Calculated properties

## ZrCl4 (space group P2/c)
DFT (LDA) results
remark: doubtful: it includes the strain energy of another functional's geometry
formation enthalpy: -2.0 eV atom⁻¹
experiment: formation enthalpy -980.5 kJ/mol, or -2.032 eV/atom (single crystal, 298 K)

## W₃TiO₈ (space group P2/m)
rVV10 results
formation enthalpy: -2.3 eV atom⁻¹

## NiAs-type TiAs (space group P6₃/mmc)
DFT-PBE results
formation enthalpy: -0.9 eV atom⁻¹

## CrZrN₂ (space group P6̄m2)
DFT-PBE results
remark: not the ground state
formation enthalpy: -1.2 eV atom⁻¹

## MgZn2O3 (space group P63mc)
DFT-PBE results
formation enthalpy: -1.8 eV atom⁻¹

## WHfCs₂Cl₆ (space group P3̄m1)
PET-MAD-S 1.6 (machine-learned potential) results
formation enthalpy: -1.5 eV atom⁻¹

## Ti₂ScNaO₆ (space group P4/mmm)
DFT-PBE results
remark: doubtful: it includes the strain energy of another functional's geometry
formation enthalpy: -2.7 eV atom⁻¹

## MoCrO₆ (space group Pmm2)
DFT-PBE results
formation enthalpy: -1.7 eV atom⁻¹

## Zn₃CdS₄ (space group P3m1)
MACE-MPA-0 (machine-learned potential) results
formation enthalpy: -0.8 eV atom⁻¹

## CoMn₃N (space group R3m)
DFT (LDA) results
remark: doubtful: it includes the strain energy of another functional's geometry
formation enthalpy: 0.1 eV atom⁻¹

## Fe₂LaP₂ (space group I4/mmm)
DFT-r2SCAN results
remark: doubtful: it includes the strain energy of another functional's geometry
formation enthalpy: -0.9 eV atom⁻¹

## MoTiSTe₃ (space group P3m1)
PBE+D2 results
remark: doubtful: it includes the strain energy of another functional's geometry
formation enthalpy: -0.6 eV atom⁻¹

## Pb₃Sn₉O₁₆ (space group C222)
DFT-PBEsol results
formation enthalpy: -1.2 eV atom⁻¹

## W₃Ni (space group Fm3̄m)
DFT-PBEsol results
formation enthalpy: 0.3 eV atom⁻¹

## Co3RuSiGe (space group Pm)
SevenNet-0 (machine-learned potential) results
formation enthalpy: -0.3 eV atom⁻¹

## paraelectric TaLiO₃
r2SCAN+D3(BJ) results
formation enthalpy: -3.0 eV atom⁻¹
experiment: TaLiO3 (rhombohedral, R3c): formation enthalpy -1416 kJ/mol, or -2.935 eV/atom (powder, 298 K, oxide melt solution calorimetry with thermochemical cycle)

## PtCo2As2 (space group Ibam)
DFT-PBE results
formation enthalpy: -0.1 eV atom⁻¹

## GaAlZr₁₀Si₆ (space group P3̄1m)
LAK results
remark: doubtful: it includes the strain energy of another functional's geometry
formation enthalpy: -0.7 eV atom⁻¹

## TiGeO₄ (space group Pnc2)
MACE-MPA-0 (machine-learned potential) results
formation enthalpy: -2.4 eV atom⁻¹

## AgBiO2 (space group P4mm)
MACE-MPA-0 (machine-learned potential) results
remark: doubtful: it includes the strain energy of another functional's geometry
formation enthalpy: -0.7 eV atom⁻¹

## PbSiPAs (space group R3m)
rev-vdW-DF2 results
formation enthalpy: 0.1 eV atom⁻¹

## NiCo₂RuSi₈ (space group Pmmm)
optB86b-vdW results
remark: doubtful: it includes the strain energy of another functional's geometry
formation enthalpy: -0.4 eV atom⁻¹

## VHfN₂ (space group R3̄m)
WC results
remark: doubtful: it includes the strain energy of another functional's geometry
formation enthalpy: -1.4 eV atom⁻¹

## AlInAs₂ (space group P6̄m2)
DFT-PBEsol results
formation enthalpy: 0.0 eV atom⁻¹

## AlInTi₄C₂ (space group P6̄m2)
DFT-PBE results
formation enthalpy: -0.7 eV atom⁻¹

## Sr₂Ge (space group P6₃/mmc)
SevenNet-0 (machine-learned potential) results
formation enthalpy: -0.5 eV atom⁻¹

## TaAlO₄ (space group I4₁md)
LAK results
remark: doubtful: it includes the strain energy of another functional's geometry
formation enthalpy: -3.3 eV atom⁻¹

## GaNaSeTe (space group R3m)
PBE+D3(BJ) results
formation enthalpy: -0.2 eV atom⁻¹

## ScBi2AlO6 (space group R3)
SCAN results
formation enthalpy: -2.4 eV atom⁻¹

## Ga₆N₅P (space group Cm)
DFT (LDA) results
remark: doubtful: it includes the strain energy of another functional's geometry
formation enthalpy: -0.7 eV atom⁻¹

## Zn₂AsBr (space group P3m1)
PBE+D3(BJ) results
formation enthalpy: -0.2 eV atom⁻¹

## Cu₅AgSb₂ (space group Amm2)
LAK results
remark: doubtful: it includes the strain energy of another functional's geometry
formation enthalpy: 0.1 eV atom⁻¹